DFT results

ordered GaP$_{0.5}$As$_{0.25}$Sb$_{0.25}$ (Pmm2) was studied in r²SCAN, where its volume equals 22.8 Å³/atom.
Cu$_2$Ba$_2$O$_3$ (C2/m) was studied in GGA-PBEsol, where its static dielectric constant equals 10.9.
Experiment gives TaS2 (Fmm2) a volume of 35.06 Å³/atom (diffraction). tantalum disulfide (R$\bar{3}$m) was studied in rVV10, where its volume equals 20.3 Å³/atom.
Within optB88-vdW, ordered Hg$_{0.2}$Zn$_{0.8}$S$_{0.2}$Se$_{0.8}$ (R3m) is found to have a volume of 24.5 Å³/atom.
Within LDA, InGa$_3$AsBi$_3$ (Amm2) is found to have a volume of 29.7 Å³/atom.
Within GAM, In$_5$Sb$_3$Se$_3$ (Pmm2) is found to have a lowest optical phonon at the zone centre (negative if imaginary) of 30.30 cm⁻¹.
HfMoSi4C6 (Pmm2) was studied in r²SCAN, where its volume equals 11.6 Å³/atom.
Within PET-MAD-S 1.6 (machine-learned potential), Ru$_3$Ti$_2$Zr (P4/mmm) is found to have a bulk modulus of 145 GPa.